Simulation summary

hexagonal Ni3In2Bi (P6/mmm), under biaxial strain of +1.5% in the (0001) plane by GGA-PBEsol -> volume 17.6 Å3/atom
Y2ScGaN4 (Pmmm) by r2SCAN meta-GGA -> volume 12.8 Å3/atom
triclinic CH6N3O4Re (P-1), pressurized to 4 GPa by rVV10 -> volume 8.9 Å3/atom [experiment: CH6N3O4Re (P-1) at ambient pressure: volume = 10.30 Å³/atom (100 K, diffraction)]
LaInHgTe3 (Cmcm) by GGA-PBEsol -> volume 32.2 Å3/atom